First-principles data

When chalcopyrite AgGaSe2 is calculated with GW (G₀W₀@r2SCAN), the computed E_gap is 1.66 eV. When it is measured, the band gap is 1.7 eV (optical absorption edge).

When the 197Au nuclear gamma resonance (NGR) spectrum of Pd6AgAu2 in C2/m, #12 is calculated with r²SCAN, the quadrupole splitting ΔEQ of Au is -0.23 mm/s, the Au-site Vzz is -2.08 ×10²¹ V/m² and the Au-site field-gradient asymmetry parameter is 0.52.

When interstitial N in MgGeN2 in I-42d is calculated with r2SCAN with HSE06 band edges (remark: further charges may be stable), the no. of unpaired e⁻ (charge +3) is 0.00.

When Sr4Ca5Mg2 in P2/m, #10 is calculated with r²SCAN, the net magnetization is 0.00 μB/atom.

We ran r2SCAN + SOC on Pb3Mn5V2O16 in P-3m1 and found that its magnetocrystalline anisotropy coefficient is -0.079 MJ/m³ and its E_MAE is -0.032 meV per magnetic atom.

We ran r2SCAN+rVV10 and r2SCAN on CuC2N3 in Cmcm and found that its hole Fröhlich coupling constant is 2.26, its h⁺ polaron binding energy is 66 meV and its polaron effective mass mp* (holes) is 2.0 mₑ.

We ran r²SCAN on TaNi2Pt in I-4m2 and found that its Pt-site Vzz is -4.59 ×10²¹ V/m² and its Pt-site field-gradient asymmetry parameter is 0.00.

We ran r²SCAN on La2ZnAl2 in C2/m, #12 and found that its ΔHf is -0.45 eV atom⁻¹.